Computed values

1. Cd₃HgSSe₃ (P3m1): r²SCAN Debye characteristic temperature from elastic data 174.1 K
2. silica (Cc), -0.75% biaxial strain parallel to (001): HSE mean atomic volume 15.4 Å³ per atom [experiment: unstrained SiO2 (Cc): volume = 14.65 Å³/atom (diffraction)]
3. Ta₃Zr₂Fe₂ (C2/m), +2.4% biaxial strain parallel to (001): GGA-PBEsol mean atomic volume 17.2 Å³ per atom
4. C6H8B2Te4 (P-1), at 1 GPa: LDA CBM effective mass 1.16 m_e